Calculated properties

- Mn₃Ge (space group P6₃/mmc): r2SCAN meta-GGA (remark: doubtful) mean atomic volume 14.2 Å3/atom
- Pb₃La (space group Pm3̄m): GGA-PBEsol mean atomic volume 29.0 Å3/atom; vs expt.: volume 29.52 Å³/atom (diffraction)